[PBE] cubic lanthanum oxide fluoride (F4̄3m, cubic): relative energy E_rel (reference: P4/nmm structure) = 61.47 meV/atom
[PBEsol] MgZn2O3 (P3m1), P3m1 order with 17% unlike pairs: average volume per atom = 11.9 Å^3/atom
[LDA] ThReB4 (Cmmm): electronic density of states near the Fermi level (within about 0.4 eV) = 0.277 states/eV per atom
[PBEsol] Cd₃MgS₂Se₂ (Cm, monoclinic), -2% biaxial strain parallel to (001): largest S–ligand distance in the first coordination shell = 2.558 Å, strain along the (001) plane normal = 2.563 %
[MACE-MPA-0 (machine-learned potential)] In₄AsN₃ (P4̄3m, cubic): minimum optical phonon frequency ω_min at the Γ point (imaginary modes negative) = 81.47 cm^-1
[PBEsol] MnCoCuPb (F-43m): average volume per atom = 14.2 Å^3/atom
[LDA] 2H-WSe2 (P63/mmc), -1.2% biaxial strain in the (0001) plane: average volume per atom = 19.3 Å^3/atom [lab value: unstrained WSe2 (P63/mmc): volume 20.26 Å³/atom (diffraction)]
[LDA] Al₃Ga₅As₄Sb₄ (Cm, monoclinic), uniaxial strain ε = +1% along [100]: calculated band gap = 0.00 eV
[r2SCAN+rVV10] ordered Sn₀.₆₂₅Ge₀.₃₇₅O (Cm, monoclinic): CBM effective mass = 0.39 m_0
[LDA] CoTa (P6̄m2, hexagonal): net magnetic moment μ = 0.21 Bohr magnetons per atom
[PBEsol] SiP2O7 (P63/m): reciprocal of the direction-averaged inverse hole effective mass = 1.862 m_0
[PBE] BeHgCdTe₃ (P3m1, trigonal), uniaxial strain ε = -1.5% along [11̄00]: mean strain normal to the load axis = 0.459 %
[PBE] mullite-type Al₄Bi₂O₉, +2% strain along [010], no Poisson relaxation: strain energy = 2.757 meV/atom, uniaxial stress (+ tensile, − compressive) = 3.496 GPa
[PBE] In2AlAsSb2 (Imm2): calculated band gap = 0.00 eV
[LDA] SnGeSb₂Se₅ (R3m, rhombohedral): average volume per atom = 25.2 Å^3/atom
[HSE06+D3(BJ)] In₂NP (P4̄m2, tetragonal): calculated band gap = 0.00 eV